First-principles data

Within PBEsol, Ta2WMo2 (No. 12) is found to have an a-axis length of 13.08 Å, a lattice parameter b of 4.496 Å, a cell length c of 2.784 Å, a density of 15.11 g/cm³, a nearest-neighbor distance averaged over all atoms of 2.733 Å and an angle β between the conventional lattice vectors a and c of 98.12 degrees. Experimentally, PbTiO3 (P4mm) at ambient pressure has a density of 7.9 g/cm³ (single crystal). Experimentally, PbTiO3 (cubic perovskite, Pm-3m) at ambient pressure has a = 3.96 Å. Within r2SCAN, cubic PbTiO3 (Pm-3m) (at 12 GPa) is found to have an a-axis length of 3.868 Å, a density of 8.698 g/cm³, a nearest-neighbor distance averaged over all atoms of 2.094 Å, a shortest O–X distance (X in the first shell) of 1.934 Å, a distance from oxygen to the furthest atom in its first coordination sphere of 1.934 Å and a volumetric strain of -5.379 %. Experimentally, Sb2Se3 (orthorhombic, Pnma) has a = 11.741, b = 3.962, c = 11.585 Å (40 K, Pnma setting, powder XRD, on the paper's own axes). Experimentally, unstrained Sb2Se3 (orthorhombic, Pnma) has a density of 5.81 g/cm³. Within PBE+D3(BJ), antimony triselenide (No. 62) (-1.5% [010] uniaxial strain) is found to have an a-axis length of 11.73 Å, a lattice parameter b of 3.928 Å, a cell length c of 11.39 Å, a density of 6.083 g/cm³, a nearest-neighbor distance averaged over all atoms of 2.687 Å and a shortest Sb–X distance (X in the first shell) of 2.641 Å. Within r2SCAN+D3(BJ), AlB4N3As2 (No. 8) is found to have an a-axis length of 7.972 Å, a lattice parameter b of 6.998 Å, a cell length c of 5.021 Å, a density of 3.266 g/cm³, a nearest-neighbor distance averaged over all atoms of 1.589 Å and an angle β between the conventional lattice vectors a and c of 108.0 degrees. Within PBEsol, NbMoO5 (Amm2) (-1.2% biaxial strain in the (001) plane) is found to have an a-axis length of 3.749 Å, a lattice parameter b of 3.785 Å, a cell length c of 13.06 Å, a density of 4.819 g/cm³, a nearest-neighbor distance averaged over all atoms of 1.879 Å and a shortest Nb–X distance (X in the first shell) of 1.800 Å. NaSb3O9 (No. 191) (under biaxial strain of -1% in the (0001) plane) was studied in PBE, where its a-axis length equals 7.430 Å, its cell length c equals 3.973 Å, its density equals 4.652 g/cm³, its nearest-neighbor distance averaged over all atoms equals 2.021 Å, its shortest Na–X distance (X in the first shell) equals 2.552 Å and its distance from sodium to the furthest atom in its first coordination sphere equals 2.552 Å. Within PBEsol, Cd2MnS3 (No. 44) (+0.75% [010] uniaxial strain) is found to have an a-axis length of 4.052 Å, a lattice parameter b of 12.19 Å, a cell length c of 5.664 Å, a density of 4.464 g/cm³, a nearest-neighbor distance averaged over all atoms of 2.426 Å and a shortest S–X distance (X in the first shell) of 2.372 Å. CdZn3Se2Te2 (No. 6) (external pressure of 1 GPa) was studied in r2SCAN, where its a-axis length equals 5.927 Å, its lattice parameter b equals 4.200 Å, its cell length c equals 8.504 Å, its density equals 5.661 g/cm³, its nearest-neighbor distance averaged over all atoms equals 2.521 Å and its shortest Zn–X distance (X in the first shell) equals 2.452 Å. Within PBE, Ge3Si7 (R3m) (at 1.5 GPa) is found to have an a-axis length of 3.907 Å, a cell length c of 47.81 Å, a density of 3.267 g/cm³, a nearest-neighbor distance averaged over all atoms of 2.376 Å, a shortest Si–X distance (X in the first shell) of 2.354 Å and a distance from silicon to the furthest atom in its first coordination sphere of 2.413 Å. Within PBEsol, Sn2P (I41/amd) (+0.75% biaxial strain in the (001) plane) is found to have an a-axis length of 5.524 Å, a cell length c of 9.045 Å, a density of 6.460 g/cm³, a nearest-neighbor distance averaged over all atoms of 2.739 Å, a shortest Sn–X distance (X in the first shell) of 2.739 Å and a distance from tin to the furthest atom in its first coordination sphere of 3.055 Å. Within PBE, LiNbSO (Pmm2) is found to have an a-axis length of 3.213 Å, a lattice parameter b of 3.715 Å, a cell length c of 5.156 Å, a density of 3.991 g/cm³ and a nearest-neighbor distance averaged over all atoms of 2.080 Å. Experiment gives YPtBi (F-43m) a = 6.651 Å (single crystal). YPtBi (F-43m) was studied in PBE, where its a-axis length equals 6.745 Å, its density equals 10.67 g/cm³, its nearest-neighbor distance averaged over all atoms equals 2.921 Å, its shortest Y–X distance (X in the first shell) equals 2.921 Å and its distance from yttrium to the furthest atom in its first coordination sphere equals 2.921 Å. Experimentally, unstrained NaNbO3 (lueshite, Pbcm) has a density of 4.44 g/cm³. Within r2SCAN, sodium niobate (No. 160) (under biaxial strain of +1.6% in the (0001) plane) is found to have an a-axis length of 5.671 Å, a cell length c of 6.820 Å, a density of 4.299 g/cm³, a nearest-neighbor distance averaged over all atoms of 2.018 Å, a shortest O–X distance (X in the first shell) of 1.889 Å and a distance from oxygen to the furthest atom in its first coordination sphere of 2.114 Å. Within PBEsol, NiCu3 (No. 65) (under biaxial strain of -2.4% in the (100) plane) is found to have an a-axis length of 5.140 Å, a lattice parameter b of 6.843 Å, a cell length c of 2.452 Å, a density of 9.601 g/cm³, a nearest-neighbor distance averaged over all atoms of 2.452 Å and a shortest Cu–X distance (X in the first shell) of 2.452 Å. A 2D sheet of Ta2PdSe6 (uniaxial strain of +0.8% in the sheet plane, transverse to the shortest primitive vector) was studied in PBEsol, where its a-axis length equals 3.344 Å, its lattice parameter b equals 18.90 Å, its nearest-neighbor distance averaged over all atoms equals 2.521 Å, its thickness between the outermost atoms equals 3.888 Å, its shortest Pd–X distance (X in the first shell) equals 2.453 Å and its distance from palladium to the furthest atom in its first coordination sphere equals 2.453 Å. When V3Si (Pm-3n) is measured, a = 4.712 Å and the density is 5.74 g/cm³ (specific gravity). A15 V3Si (Pm-3n) was studied in PBE, where its a-axis length equals 4.702 Å, its density equals 5.778 g/cm³ and its nearest-neighbor distance averaged over all atoms equals 2.421 Å. MgPbF6 (P4/mmm) was studied in r2SCAN, where its a-axis length equals 4.172 Å, its cell length c equals 8.126 Å, its density equals 4.056 g/cm³, its nearest-neighbor distance averaged over all atoms equals 2.058 Å, its shortest Pb–X distance (X in the first shell) equals 2.027 Å and its distance from lead to the furthest atom in its first coordination sphere equals 2.086 Å. Within PBEsol, SiGe (No. 8) is found to have an a-axis length of 20.41 Å, a lattice parameter b of 3.932 Å, a cell length c of 5.554 Å, a density of 3.898 g/cm³, a nearest-neighbor distance averaged over all atoms of 2.383 Å and an angle β between the conventional lattice vectors a and c of 105.7 degrees. YBiV2O8 (No. 119) (under biaxial strain of +3% in the (110) plane) was studied in PBEsol, where its a-axis length equals 7.169 Å, its cell length c equals 6.518 Å, its density equals 5.246 g/cm³, its nearest-neighbor distance averaged over all atoms equals 1.823 Å, its shortest V–X distance (X in the first shell) equals 1.718 Å and its distance from vanadium to the furthest atom in its first coordination sphere equals 1.724 Å. Within PBEsol, GaAl7N8 (No. 6) is found to have an a-axis length of 7.371 Å, a lattice parameter b of 3.122 Å, a cell length c of 7.373 Å, a density of 3.638 g/cm³, a nearest-neighbor distance averaged over all atoms of 1.894 Å and an angle β between the conventional lattice vectors a and c of 94.30 degrees. As measured, Na3Bi (P63/mmc) has a = 5.459, c = 9.674 Å (Na3As type) and a density of 3.7 g/cm³ (X-ray density). Within PBEsol, hexagonal sodium bismuthide (No. 194) is found to have an a-axis length of 5.407 Å, a cell length c of 9.622 Å, a density of 3.789 g/cm³ and a nearest-neighbor distance averaged over all atoms of 3.161 Å. AlPb2TaO6 (Pmm2) was studied in PBE, where its a-axis length equals 3.986 Å, its lattice parameter b equals 7.907 Å, its cell length c equals 3.989 Å, its density equals 9.489 g/cm³ and its nearest-neighbor distance averaged over all atoms equals 2.092 Å. When SrMn2As2 (P-3m1) is measured, a = 4.29, c = 7.24 Å (trigonal, corrugated honeycomb Mn layers, single crystal, 5 K, single-crystal neutron diffraction). SrMn2As2 (No. 164) was studied in PBEsol (remark: not the ground state), where its a-axis length equals 3.962 Å, its cell length c equals 7.249 Å, its density equals 5.854 g/cm³, its nearest-neighbor distance averaged over all atoms equals 2.511 Å, its shortest Mn–X distance (X in the first shell) equals 2.371 Å and its distance from manganese to the furthest atom in its first coordination sphere equals 2.413 Å. Within PBE, In2BAs3 (No. 156) (under biaxial strain of +1% in the (0001) plane) is found to have an a-axis length of 4.109 Å, a cell length c of 10.12 Å, a density of 5.220 g/cm³, a nearest-neighbor distance averaged over all atoms of 2.397 Å, a shortest In–X distance (X in the first shell) of 2.604 Å and a distance from indium to the furthest atom in its first coordination sphere of 2.666 Å.